PET-MAD-S 1.6 (machine-learned potential) run on BiK2Mg2P in #99 finished: frequency of the lowest Γ-point optical mode (negative values denote imaginary frequencies) = 83.12 cm⁻¹, direction-averaged lattice contribution to the thermal conductivity at 300 K = 2.561 W/m·K, basal-plane (⊥ c) lattice thermal conductivity at T = 300 K = 3.250 W/m·K, lattice thermal conductivity parallel to c (300 K) = 1.183 W/m·K, orientation-averaged phonon thermal conductivity at 300 K for isotopically pure material = 2.582 W/m·K
HSE06 run on strontium monoxide (SrO) in #136, at the lattice parameters of BaO finished: calculated E_g^dir = 3.273 eV; vs observed: SrO (Fm-3m): smallest direct gap 5.79 eV (at X, at an unstated temperature, by optical measurements, on a single crystal)
HSEsol+SOC run on AlAuBaGe2 in #107 finished: calculated electronic band gap = 0.00 eV
LDA (VWN) run on Ir2RhTa in #123, at the lattice parameters of TaRhNi2 finished: electronic DOS in a window of about ±0.2 eV centered on the Fermi energy = 0.348 states/eV per atom, average Fermi velocity = 6.948 10⁵ m/s
LDA run on As2OSe2 in #12 finished: average volume per atom = 19.6 A^3/atom
MACE-MPA-0 (machine-learned potential) run on Mn2AlSi2 in P-3m1 (remark: not the ground state) finished: arithmetic mean of the Voigt and Reuss shear moduli = 51.58 GPa, VRH Young's modulus = 136.6 GPa, second-order elastic constant C11 = 217.7 GPa, second-order elastic constant C12 = 109.8 GPa, second-order elastic constant C13 = 50.69 GPa, second-order elastic constant C33 = 311.4 GPa
HSE06 run on BeCdO2 in #122, under uniaxial strain of +2% in the [100] direction, other dimensions fixed finished: calculated E_g^dir = 2.914 eV
GW (G₀W₀@HSE06) run on BiLiSSe in #160 finished: calculated electronic band gap = 2.00 eV
PBEsol run on NaIn2GaI4 in P2/m finished: arithmetic mean of the Voigt and Reuss shear moduli = 7.94 GPa, VRH Young's modulus = 20.83 GPa, ν (Hill average) = 0.312, polycrystalline longitudinal sound velocity = 2.474 km s⁻¹, transverse acoustic velocity v_T in polycrystalline form = 1.293 km s⁻¹
r²SCAN run on LaSc2N in R-3m finished: electronic DOS in a window of about ±0.2 eV centered on the Fermi energy = 1.132 states/eV per atom, average Fermi velocity = 3.005 10⁵ m/s, direction-averaged Drude plasma frequency = 4.518 eV, unscreened plasma energy in the basal plane = 5.276 eV, Drude ħω_p (c-axis component) = 2.360 eV, direction-averaged ρλ = 9.785 10⁻¹⁶ Ω m²
r²SCAN run on In2Te in #166 finished: frequency of the lowest Γ-point optical mode (negative values denote imaginary frequencies) = 44.73 cm⁻¹
PBEsol run on Au2Ga2Se3Te in #5 finished: average volume per atom = 25.1 A^3/atom
r²SCAN run on Be2CdZn3Te6 in P3m1 finished: frequency of the lowest Γ-point optical mode (negative values denote imaginary frequencies) = 25.08 cm⁻¹, average electronic part of the relative permittivity = 7.476, static refractive index n(0) averaged over directions = 2.734
HSE06 run on CaZnAsN in P4/nmm finished: average volume per atom = 17.4 A^3/atom
r²SCAN run on B4CaZr in #191 finished: electrical resistivity at 300 K = 16.8 μΩ-cm
SevenNet-0 (machine-learned potential) run on Al2Mo5Rh in #115 finished: frequency of the lowest Γ-point optical mode (negative values denote imaginary frequencies) = 99.25 cm⁻¹